First-principles data

Q: What does DFT (PBE) give for BP (space group P63/mmc)?
A: The formation energy from the elements is -0.1 eV atom⁻¹.
Experimentally, BP (cubic, F-43m) has a formation enthalpy of -29 kcal/mol, or -0.629 eV/atom (295 K, from violet phosphorus).

Q: What does a fit to the RPA's screening (on r²SCAN's bands) give for TlCdO2Cl (space group C2/m, no. 12)?
A: The range-separation parameter μ is 1.30 Å⁻¹.

Task: estimate the DFT (r2SCAN) result for EuB2 (space group P6/mmm, no. 191).
Answer: net magnetic moment μ 2.4 Bohr magnetons per atom

Task: estimate the r²SCAN+U result for Li2CoInO4 (space group P2/c, no. 13).
Answer: formation energy from the elements -1.8 eV atom⁻¹

Task: estimate the DFT (r2SCAN) result for Sr2TaMoO6 (space group C2/m, no. 12).
Answer: formation energy from the elements -3.0 eV atom⁻¹

Task: estimate the r²SCAN+U result for MgCo2V2O8 (space group C2/m, no. 12).
Answer: formation energy from the elements -2.2 eV atom⁻¹

Task: estimate the DFT (r2SCAN) result for K3SbS4 (space group I-43m, no. 217).
Answer: volume per atom 29 A^3/atom
Experiment gives K3SbS4 (Cmc21) a volume of 29.12 Å³/atom (diffraction).

Q: What does r²SCAN+U+rVV10 give for Sr2MnMoO6 (space group P21/c)?
A: The volumetric mass density is 5.52 g/cm3 and the energy relative to competing phases is -17 meV per atom.
In the lab, Sr2MnMoO6 ((NH4)3FeF6 type, Fm-3m) shows a density of 5.516 g/cm³ (X-ray density).

Q: What does DFT (r2SCAN) give for GdNiSi (space group Pnma)?
A: The largest atomic magnetic moment is 7.06 Bohr magnetons, the spontaneous magnetization is 0.00 T, the Fermi-level spin polarization magnitude is 0.0 % and the E(lowest non-FM order) − E(FM) is -4 meV per magnetic atom.

Q: What does r²SCAN+U give for V3O4F (space group Cc, no. 9)?
A: The formation energy from the elements is -2.6 eV atom⁻¹.

Q: What does DFT (r2SCAN) give for BaCaAlNbO6 (space group F-43m, no. 216)?
A: The volume per atom is 12 A^3/atom.

Task: estimate the DFT (r2SCAN) result for HfGeO4 (space group I41/a, no. 88).
Answer: compression modulus 238 GPa
In the lab, it shows a bulk modulus of 242 GPa.